As measured, I2Sr (Pbca) has a volume of 41.18 Å³/atom (diffraction). Within rev-vdW-DF2, I2Sr (R-3m) is found to have an average volume per atom of 45 A^3/atom. Al2PbBr6 (R3) was studied in DFT (LDA), where its average volume per atom equals 31 A^3/atom. Ba2PbSnSe3S (Pm) was studied in optPBE-vdW, where its average volume per atom equals 33 A^3/atom. Ca2Rh3As (R-3m) was studied in mBEEF, where its average volume per atom equals 17 A^3/atom. AuCuZnZr (F-43m) was studied in DFT-r2SCAN, where its average volume per atom equals 16 A^3/atom. Fe4NbRu (F-43m) was studied in TM, where its average volume per atom equals 12 A^3/atom. InPTeZn (R3m) was studied in DFT-r2SCAN, where its average volume per atom equals 27 A^3/atom. ordered TiI0.5Cl0.5Br2 (Pm) was studied in rev-vdW-DF2, where its average volume per atom equals 29 A^3/atom. Within DFT (LDA), chalcopyrite GaLiTe2 (I-42d) is found to have an average volume per atom of 28 A^3/atom. MgZnO2 (C2/c) was studied in DFT-PBEsol, where its average volume per atom equals 11 A^3/atom. BaAg2SnS2Te2 (C2) was studied in PET-MAD-S 1.6 (machine-learned potential), where its average volume per atom equals 30 A^3/atom. In experiments on O4SeTe (P1), the volume is 15.14 Å³/atom (diffraction). O4SeTe (Ima2) was studied in MACE-MPA-0 (machine-learned potential), where its average volume per atom equals 17 A^3/atom. Within B3PW91, CdPbSe4Sn2 (Pmmm) is found to have an average volume per atom of 27 A^3/atom. Within DFT-r2SCAN, Br2ClI3Rb2Zr (Cm) (+3% [001] uniaxial strain) is found to have an average volume per atom of 40 A^3/atom. Measurements on Sr2Sb (I4/mmm) find a volume of 36.29 Å³/atom (diffraction). Sr2Sb (I4/mmm) was studied in DFT (LDA), where its average volume per atom equals 34 A^3/atom. AgAuSr (P-6m2) was studied in optB88-vdW, where its average volume per atom equals 26 A^3/atom. Within DFT-r2SCAN, AgAsBa2 (Fm-3m) is found to have an average volume per atom of 32 A^3/atom. AuPt3 (P-6m2) was studied in r2SCAN+rVV10, where its average volume per atom equals 16 A^3/atom. Al2Pd3Sc (P4/mmm) was studied in BEEF-vdW, where its average volume per atom equals 16 A^3/atom. Ga2Te4Zn (P-42m) was studied in DFT-HSE06, where its average volume per atom equals 31 A^3/atom. In experiments on KBiF6 (P-4c2), the volume is 17.33 Å³/atom (diffraction). Within DFT-PBEsol, KBiF6 (P312) (remark: doubtful) is found to have an average volume per atom of 21 A^3/atom. ordered ZnS0.5Te0.5 (P3m1) was studied in SG4, where its average volume per atom equals 23 A^3/atom. Cd2MgS2Se (Imm2) was studied in DFT (LDA), where its average volume per atom equals 24 A^3/atom. ordered LaHf0.25Zr0.75Ge (C2/m) was studied in DFT-HSE06, where its average volume per atom equals 26 A^3/atom. CoFeMnSi (F-43m) was studied in DFT-r2SCAN, where its average volume per atom equals 11 A^3/atom. Experimentally, unstrained AlN (P63mc) has a volume of 10.43 Å³/atom (diffraction). Within PET-OMat-S (machine-learned potential), B1 AlN ((001)-plane biaxial strain: -1.2%) is found to have an average volume per atom of 8 A^3/atom. Within r2SCAN+D3(BJ), ordered Mg0.5Hg0.5S (P3m1) is found to have an average volume per atom of 24 A^3/atom. Rb2CaMgF6 (Fm-3m) (at 3 GPa) was studied in DFT-HSE06, where its average volume per atom equals 15 A^3/atom. Within DFT-r2SCAN, AlGa4N4P (R3m) is found to have an average volume per atom of 13 A^3/atom. BeMgS4Zn2 (R3m) was studied in PET-OMAD-S (machine-learned potential), where its average volume per atom equals 19 A^3/atom. Measurements on unstrained MnNi3 (Pm-3m) find a volume of 11.60 Å³/atom (diffraction). Cu3Au-type MnNi3 (+2% [110] uniaxial strain) was studied in DFT-PBEsol, where its average volume per atom equals 11 A^3/atom. Mo4Ru (I4/m) was studied in DFT-PBEsol, where its average volume per atom equals 15 A^3/atom.